{"compound": "KLaSSe", "space_group": "R3m", "method": "MACE-MPA-0 (machine-learned potential)", "remark": "without LO-TO splitting", "top zone-centre optical mode [1/cm]": 205}
{"compound": "Sc2Al3SiGe", "space_group": "P-1", "system": "P-1 order with 0% unlike pairs", "method": "SevenNet-l3i5 (machine-learned potential)", "formation energy [eV atom⁻¹]": -0.52}
{"compound": "Ca₂Sn₄Se₃S₃", "space_group": "P2/m", "method": "DFT (LDA)", "remark": "doubtful: the gap is so narrow that the bands may be inverted", "electron effective mass [m_e]": 0.15}
{"compound": "NiCuAl₂", "space_group": "P4/mmm", "method": "PET-OMat-S (machine-learned potential)", "G_Hill [GPa]": 55.81, "Hill-averaged Young's modulus [GPa]": 147.4, "single-crystal elastic constant C11 [GPa]": 170.0, "single-crystal elastic constant C12 [GPa]": 123.2, "single-crystal elastic constant C13 [GPa]": 121.1, "single-crystal elastic constant C33 [GPa]": 163.5}
{"compound": "LaCuAl", "space_group": "P6̄m2", "method": "rev-vdW-DF2", "DOS near EF (about ±0.2 eV) [states/eV per atom]": 1.052, "average Fermi velocity [10⁵ m/s]": 2.858}
{"compound": "Ge₂SeTe", "system": "atomically thin sheet", "method": "DFT-PBEsol", "unit-cell parameter a [Å]": 4.053, "b [Å]": 4.187, "average nearest-neighbor distance [Å]": 2.595, "out-of-plane distance between the outermost atoms [Å]": 2.841}
{"compound": "BaAuRhP₂", "space_group": "I4̄m2", "method": "DFT (r2SCAN)", "DOS near EF (about ±0.2 eV) [states/eV per atom]": 0.698, "G_Hill [GPa]": 23.38, "Hill-averaged Young's modulus [GPa]": 63.07, "single-crystal elastic constant C11 [GPa]": 122.1, "single-crystal elastic constant C12 [GPa]": 35.49, "single-crystal elastic constant C13 [GPa]": 55.19}
{"compound": "FeCoPd₆", "space_group": "P4/mmm", "system": "-2.25% equibiaxial strain in (001)", "method": "HSE03", "magnetic moment per atom [μ_B/atom]": 0.97}
{"compound": "TiNi₂Si₆", "space_group": "P3̄m1", "method": "PET-OMat-S (machine-learned potential)", "formation energy [eV atom⁻¹]": -0.34}
{"compound": "Sr₂IrPt₃In₄", "space_group": "P4̄m2", "system": "at a pressure of 1.5 GPa", "method": "DFT-PBEsol", "cell volume per atom [A^3/atom]": 22.1}
{"compound": "YAuPb", "space_group": "P6₃/mmc", "experiment": "YAuPb (F-43m): volume 25.39 Å³/atom (diffraction)", "method": "SevenNet-0 (machine-learned potential)", "remark": "doubtful: it relaxed to a cell whose proportions differ from the given one's by over 8%", "cell volume per atom [A^3/atom]": 24.2}
{"compound": "Mn3Ge", "space_group": "Pm-3m", "system": "spins up-up-down", "method": "DFT (r2SCAN)", "remark": "doubtful", "energy difference ΔE with respect to the FM-initialised solution [meV per Mn atom]": -114.6}
{"compound": "Sc₅C", "space_group": "R3̄m", "method": "DFT-PBEsol", "cell volume per atom [A^3/atom]": 20.7}
{"compound": "TaVPd", "space_group": "P4mm", "system": "at a pressure of 3 GPa", "method": "DFT-PBEsol", "cell volume per atom [A^3/atom]": 14.9}
{"compound": "In₅GaAlP₇", "space_group": "R3m", "method": "PET-MAD-S 1.6 (machine-learned potential)", "formation energy [eV atom⁻¹]": -0.42}
{"compound": "AgCu3Al6", "space_group": "P3m1", "method": "LAK", "cell volume per atom [A^3/atom]": 15.7}
{"compound": "Sc₃CoAg₂", "space_group": "Cmmm", "system": "+1.2% equibiaxial strain in (001)", "method": "DFT (r2SCAN)", "DOS near EF (about ±0.4 eV) [states/eV per atom]": 0.724, "strain energy per atom [meV/atom]": 1.867, "half-trace of the in-plane stress tensor (compression negative) [GPa]": 1.457}
{"compound": "OsSn₂", "space_group": "I4/mcm", "system": "+3% strain along the [100] axis, no transverse cell relaxation", "method": "PET-MAD-S 1.6 (machine-learned potential)", "strain energy per atom [meV/atom]": 12.03, "uniaxial stress (tension positive) [GPa]": 6.384}
{"compound": "Ta₅Ti₃", "space_group": "Im3̄m", "method": "hybrid DFT (HSE06)", "formation energy [eV atom⁻¹]": 0.13}
{"compound": "EuZnIn", "space_group": "Imm2", "system": "+0.8% equibiaxial strain in (001)", "method": "DFT-PBEsol", "cell volume per atom [A^3/atom]": 24.0}
{"compound": "LuNi₄Ga₂Al", "space_group": "R3̄m", "method": "HISS", "DOS near EF (about ±0.2 eV) [states/eV per atom]": 0.335}
{"compound": "Sr₂CaRhS₆", "space_group": "P2₁/c", "method": "optB88-vdW", "DOS near EF (about ±0.4 eV) [states/eV per atom]": 0.631}
{"compound": "Cu₂GaAlSe₄", "space_group": "C2", "experiment": "CuAl0.5Ga0.5Se2 (alloy): band gap 2.21 eV (single crystal, 10 K, from A exciton series, wavelength-modulated reflectivity)", "method": "DFT (LDA)", "theoretical E_gap [eV]": 0.38}
{"compound": "CeIrAl₄Ga₂", "space_group": "P4/mmm", "system": "+4.5% [110]/[001] shear strain", "method": "DFT (r2SCAN)", "average nearest-neighbor distance [Å]": 2.552, "shortest Al–neighbor distance in the first coordination shell [Å]": 2.499, "largest Al–ligand distance in the first coordination shell [Å]": 3.048}
{"compound": "CrB₂", "space_group": "R3̄m", "system": "-1.2% equibiaxial strain in (101̄0)", "experiment": "unstrained CrB2 (P6/mmm): density 5.15 g/cm³", "method": "DFT (r2SCAN)", "unit-cell parameter a [Å]": 2.909, "unit-cell parameter c [Å]": 18.88, "crystal density [g cm⁻³]": 5.347, "average nearest-neighbor distance [Å]": 1.842, "shortest Cr–neighbor distance in the first coordination shell [Å]": 2.068, "largest Cr–ligand distance in the first coordination shell [Å]": 2.208}
{"compound": "PbSnO₃", "space_group": "P4/mbm", "experiment": "PbSnO3 (Fd-3m): band gap 2.8 eV (powder, UV-vis diffuse reflectance)", "method": "DFT-PBEsol", "theoretical E_gap [eV]": 1.61}
{"compound": "Na₃PuO₄", "space_group": "Fmmm", "method": "PET-OMat-S (machine-learned potential)", "remark": "without LO-TO splitting", "top zone-centre optical mode [1/cm]": 595}
{"compound": "ilmenite-type MgGeO₃", "space_group": "R3̄", "system": "-0.5% axial strain in the [11̄00] direction", "experiment": "unstrained MgGeO3 (R-3): a = 4.937, c = 13.741 Å (298 K, X-ray powder diffraction); unstrained MgGeO3 (ilmenite, R-3): density 4.97 g/cm³", "method": "hybrid DFT (HSE06)", "unit-cell parameter a [Å]": 4.920, "unit-cell parameter c [Å]": 13.75, "crystal density [g cm⁻³]": 4.992, "average nearest-neighbor distance [Å]": 1.888, "shortest O–neighbor distance in the first coordination shell [Å]": 1.855, "largest O–ligand distance in the first coordination shell [Å]": 2.179}
{"compound": "PdNiGe₂", "space_group": "P2₁/m", "system": "at a pressure of 6 GPa", "method": "DFT (r2SCAN)", "cell volume per atom [A^3/atom]": 14.2}
{"compound": "Mn₃Sn₂", "space_group": "Pnma", "system": "-1.5% equibiaxial strain in (001)", "method": "hybrid DFT (HSE06)", "theoretical E_gap [eV]": 0.00}
{"compound": "CuAl3P2Se2", "space_group": "P-4m2", "method": "hybrid DFT (HSE06)", "single-crystal elastic constant C33 [GPa]": 109.0, "single-crystal elastic constant C44 [GPa]": 47.55, "ν_VRH": 0.289, "speed of sound (longitudinal, polycrystalline) [km/s]": 6.012, "vt (polycrystal) [km/s]": 3.275, "ΘD (elastic) [K]": 393.0}
{"compound": "LaScAl₂O₆", "space_group": "P3̄m1", "system": "+1.5% strain along the [112̄0] axis, no transverse cell relaxation", "method": "DFT-PBEsol", "optical transition energy (median) [eV]": 8.603, "strain energy per atom [meV/atom]": 1.626, "uniaxial stress (tension positive) [GPa]": 3.296}